First-principles data

* Nd3NiGa10 [Pmmm]: DFT (r2SCAN) bulk modulus K 86 GPa
* tetragonal BiOI [P4/nmm], temperature: 300: r2SCAN+rVV10 lattice thermal conductivity along the most conductive direction at 300 K (dispersion-corrected r2SCAN) 3.7 W/mK, isotope-pure κph at T = 300 K, averaged over directions (BTE, r2SCAN) 2.66 W/mK, proportion of heat-carrying phonon scattering due to four-phonon interactions in an r2SCAN BTE calculation at 300 K 16.0 %, mean free path above which phonons carry half of the heat at 300 K (Boltzmann transport, r²SCAN) 17.2 nm, κL along a at 300 K (BTE, r2SCAN) 3.70 W/mK, b-axis κl at T = 300 K obtained by solving the BTE with the r²SCAN functional 3.70 W/mK
* Bi2Mg2Te5 [P-3m1], pair: Bi Mg: PET-MAD, in a cluster expansion on structures that the potential relaxed and DFT didn't (remark: for two elements that lie mostly apart) disordering temperature from a cluster expansion fitted to a machine-learning potential 1160 K
* hexagonal OsB2: DFT (r2SCAN) calculated bandgap 0.00 eV; vs measured: OsB2 (Pmmn): band gap = 0 eV (a metal, no gap)
* MgAl4SiP6 [C222], temperature: 300: Boltzmann equation in the hybrid HSE06 orientationally averaged κph at T = 300 K from the BTE with HSE06 force constants 48.67 W/mK, phonon thermal conductivity κph in the direction where it is lowest, from the Boltzmann equation with HSE06 at 300 K 42.56 W/mK, ratio of maximum to minimum directional lattice thermal conductivity at 300 K from the Boltzmann transport equation with HSE06 1.22, average phonon linewidth-to-frequency ratio at 300 K from the Boltzmann transport equation with HSE06 0.36 %, coherence fraction κC/κL at 300 K (HSE06, BTE) 0.61 %
* Sc8Hf3TaN12 [C2/m]: DFT (r2SCAN) modulus of rigidity 184 GPa, elastic modulus 439 GPa
* RbMn4O8 [C2/m]: hybrid DFT (HSE06) phonon mean free path at which the normalized cumulative κL reaches 0.5 (BTE with HSE06, T = 300 K) 20.5 nm, four-phonon scattering fraction for heat-carrying phonons at 300 K (BTE, HSE06) 6.2 %
* (001)-oriented ScSi surface [I4_1/amd]: DFT (r2SCAN) work function Φ 2.56 eV
* VO [Cmcm]: r2SCAN+U magnetization M 0.00 μB per atom
* ordered Hg0.125Zn0.875Te [F-43m], wavelength: 670, thickness: 2500, diameter: 30, bias: 5, gap: HSE06, bands: semilocal: AMSET (on r2SCAN's bands) photodiode electron mobility μn 725.8 cm²/(V s), photodiode hole mobility μh 63.9 cm²/(V s)
* (110)-oriented ScTiOs2 surface [Fm-3m]: DFT (PBEsol) surface formation energy 2.63 J/m²
* pyrochlore Bi2Ti2O7: HSE06 with spin-orbit coupling where it matters, at 300 K n-type DOS effective mass md* at the HSE06 level 2.74 mₑ
* MgPtBi [F-43m]: DFT (r2SCAN) V/N 22.5 Å³/atom
* CuTe2 [Pnma]: DFT (PBEsol) formation enthalpy -0.01 eV/atom
* ordered AuIn0.5Ga0.5Te2 [I222], temperature: 300: Boltzmann equation in PET-MAD, on a structure that the potential relaxed and DFT didn't coherence (tunnelling) conductivity normalised to total κL at 300 K (BTE, MLIP force constants) 5.34 %, MLIP-BTE ratio of four-phonon to total scattering for heat-conducting modes at T = 300 K 15.8 %, MLIP-BTE mean free path Λ50 at 50% thermal conductivity accumulation at 300 K 26.2 nm, κph(300 K) along a from Boltzmann transport with a machine-learned force field 1.60 W/mK, BTE-calculated LTC along the b axis at 300 K using a machine-learning force field (MLFF) 0.31 W/mK, lattice thermal conductivity along the c axis at 300 K (BTE, MLIP) 1.30 W/mK
* YInS2 [R-3m]: DFT (r2SCAN) ρ 4.32 g/cc, energy relative to competing phases 58 meV per atom, cohesive energy per atom 4.73 eV/atom
* Pd3Ga [Pm-3m]: DFT (r2SCAN) calculated bandgap 0.00 eV
* Ti2V2W2Zn [I4/mmm], spin-orbit: if heavy: Eliashberg theory (on r2SCAN's linear response, with PBEsol's spin-orbit correction) intrinsic coherence length ξ0 (r²SCAN, SOC-corrected where applicable) 27 nm, r2SCAN pairing gap variation over the Fermi surface, with spin-orbit correction if any 49 %, λ⟨ω²⟩ (r2SCAN, with any SOC correction) 394 meV²
* La2Y5Ac4ScO18 [P2_1/c]: DFT (r2SCAN) modulus of rigidity 67 GPa, elastic modulus 175 GPa
* (110)-oriented Cu3As surface [I-43d]: DFT (r2SCAN) surface formation energy 0.82 J/m²
* Co3BeSi4 [C2/m]: DFT (r2SCAN) modulus of rigidity 94 GPa, elastic modulus 243 GPa
* NaCu2VO4 [I-42m]: r2SCAN+U formation enthalpy -1.67 eV/atom
* Ag3In2V3O12 [Ia-3d], temperature: 300: Boltzmann equation in PET-MAD, on a structure that the potential relaxed and DFT didn't average κL at 300 K (MLIP, BTE) 1.19 W/mK, κph at 300 K along the most thermally conductive direction, from the BTE using a machine learning potential (MLP) 1.19 W/mK, smallest principal value of the MLIP-based BTE lattice thermal conductivity tensor at 300 K 1.19 W/mK, κL anisotropy (max/min) at 300 K from the phonon BTE with an ML potential 1.00, average lattice thermal conductivity without isotope scattering at 300 K from the Boltzmann transport equation with a machine-learned interatomic potential 1.19 W/mK, average fractional linewidth Γ/ω at T = 300 K from the phonon BTE with an ML potential 4.93 %
* PaOs3B [P63/mmc], (10-11) surface: r2SCAN+rVV10 surface formation energy 3.03 J/m²